## In₅PtZr (P4/mmm, no. 123)
PET-MAD-S 1.6 (machine-learned potential) results
elastic constant C44: 20.78 GPa
Voigt-Reuss-Hill Poisson ratio ν_VRH: 0.368
longitudinal wave velocity of the polycrystalline aggregate: 3.421 km/s
polycrystalline shear wave velocity: 1.561 km/s
elastic-constant Debye temperature T_D: 186.2 K

## Co₃Fe₂Mn (P4/mmm, no. 123), under biaxial strain of +2.4% in the (110) plane, other dimensions fixed
r2SCAN+rVV10 results
net spin moment: 2.34 μB/atom

## Cu₂Pd₃ (R3̄m, no. 166), 8 GPa
MACE-MPA-0 (machine-learned potential) results
volume per atom: 13.6 Å^3/atom

## SnCd₃S₄ (P4/mmm, no. 123)
HISS results
calculated E_gap: 0.00 eV

## InBNP (R3m, no. 160), 10 GPa
PET-OMAD-S (machine-learned potential) results
volume per atom: 12.9 Å^3/atom

## Au₂IrRu (I4̄m2, no. 119)
DFT-r2SCAN results
lowest zone-centre optic mode frequency (negative when imaginary): 111.4 cm-1

## Hf₃MgC₄ (Pm3̄m, no. 221)
SCAN results
volume per atom: 12.2 Å^3/atom

## LaCu2Zn2 (I4/mmm), +2% biaxial strain in the (110) plane
DFT-PBEsol results
remark: without LO-TO splitting
highest-frequency Γ mode without LO–TO splitting: 194 cm-1

## GaZn₃La (I4mm, no. 107)
DFT-HSE06 results
lowest zone-centre optic mode frequency (negative when imaginary): 73.76 cm-1

## L10 PtV, -1% (001) biaxial strain
PBEsol+DMFT results
largest persistent d-electron local moment in the paramagnet: 0.314 μB
largest unscreened (instantaneous) d-shell local moment: 1.928 μB
mass enhancement m*/m: 1.373

## ordered In₁.₅Ga₀.₅Sb (P3̄m1, no. 164)
DFT-HSE06 results
calculated E_gap: 0.00 eV

## ordered CaCuSb₀.₇₅As₀.₂₅ (I4mm, no. 107)
DFT-HSE06 results
volume per atom: 22.4 Å^3/atom

## ZnO (P3m1, no. 156)
DFT-PBEsol results
volume per atom: 11.8 Å^3/atom
experiment: ZnO (P63mc): volume 11.90 Å³/atom (293 K, diffraction)

## Al₂SeSH₂ (P1, no. 1)
r2SCAN+D3(BJ) results
formation energy per atom: -0.61 eV per atom

## ordered WVGe₁.₅Si₂.₅ (P4mm, no. 99)
vdW-DF3-opt1 results
calculated E_gap: 0.00 eV

## CrMgF₆ (R3̄, no. 148)
DFT-PBEsol results
N(E) within ~0.2 eV of E_F: 0.876 states/eV per atom
spin polarization around the Fermi energy: 100 %
highest spin moment of any atom: 1.698 μB

## ZnMg₂N₂ (I4/mmm, no. 139), -3.6% (100) biaxial strain
DFT-PBEsol results
strain-induced change in total energy: 36.77 meV atom⁻¹
avg. in-plane stress (+ = tension): -14.12 GPa

## B35 FeGe, under uniaxial strain of -2.4% in the [11̄00] direction
DFT-HSE06 results
calculated E_gap: 0.00 eV
experiment: unstrained FeGe (hexagonal kagome (CoSn type), P6/mmm): band gap 0 eV (metallic, no gap)

## TiNb₂TaN₄ (P3m1, no. 156)
PET-MAD-S 1.6 (machine-learned potential) results
volume per atom: 10.6 Å^3/atom

## Cu₃Se₂ (R32, no. 155)
DFT-PBEsol results
remark: without LO-TO splitting
highest-frequency Γ mode without LO–TO splitting: 217 cm-1

## HfTaO4 (I41md), on the lattice of HfVO4
PBEsol+SOC results
N(E) within ~0.4 eV of E_F: 0.422 states/eV per atom

## Ba2PtGa (R3m)
DFT-r2SCAN results
lowest zone-centre optic mode frequency (negative when imaginary): 43.14 cm-1

## Ti2GaC (R3m)
MACE-MPA-0 (machine-learned potential) results
elastic constant C44: 84.05 GPa
Voigt-Reuss-Hill Poisson ratio ν_VRH: 0.247
longitudinal wave velocity of the polycrystalline aggregate: 6.882 km/s
polycrystalline shear wave velocity: 3.991 km/s
elastic-constant Debye temperature T_D: 550.5 K

## ordered Al₀.₇₅In₀.₂₅P (Cm, no. 8)
PET-OMAD-S (machine-learned potential) results
formation energy per atom: -0.46 eV per atom

## hexagonal CrSi₂, -0.5% (0001) biaxial strain
DFT-r2SCAN results
lowest zone-centre optic mode frequency (negative when imaginary): 210.6 cm-1
lattice thermal conductivity (κ_xx + κ_yy + κ_zz)/3 at 300 K: 29.78 W m⁻¹ K⁻¹
lattice thermal conductivity perpendicular to the c axis at 300 K: 27.44 W m⁻¹ K⁻¹
κ_ph ∥ c at 300 K: 34.46 W m⁻¹ K⁻¹
mean κ_lat of the monoisotopic crystal at T = 300 K: 31.94 W m⁻¹ K⁻¹
experiment: unstrained CrSi2 (P6222): thermal conductivity 6 W/(m K) (ceramic, 298 K, pressed and sintered), thermal conductivity 10.5 W/(m K) (single crystal, in the basal plane, 300 K, less the electrons' part), thermal conductivity 14.5 W/(m K) (single crystal, along c, 300 K, less the electrons' part)

## TiV3O6 (R3)
DFT-PBEsol results
remark: doubtful
volume per atom: 9.6 Å^3/atom

## Mg7S2Se2Te3 (C2/m)
DFT-r2SCAN results
remark: doubtful
conduction-band effective mass: 0.28 m0

## CuTaGe (P6₃/mmc, no. 194)
SOGGA results
formation energy per atom: -0.10 eV per atom

## Pb2Si (Imma)
DFT-r2SCAN results
volume per atom: 32.7 Å^3/atom

## ZrGe₂ (Fddd, no. 70), in the unit cell of TaGe₂
DFT-HSE06 results
lowest zone-centre optic mode frequency (negative when imaginary): 126.5 cm-1

## GaPd₈ (I4/mmm, no. 139)
DFT-r2SCAN results
lattice parameter a: 8.280 Å
lattice parameter c: 3.875 Å
density: 11.51 g cm⁻³
average nearest-neighbor distance: 2.726 Å

## GaBNAs (P6̄m2, no. 187), 0.5 GPa
PBE0 results
calculated minimum vertical band gap: 1.191 eV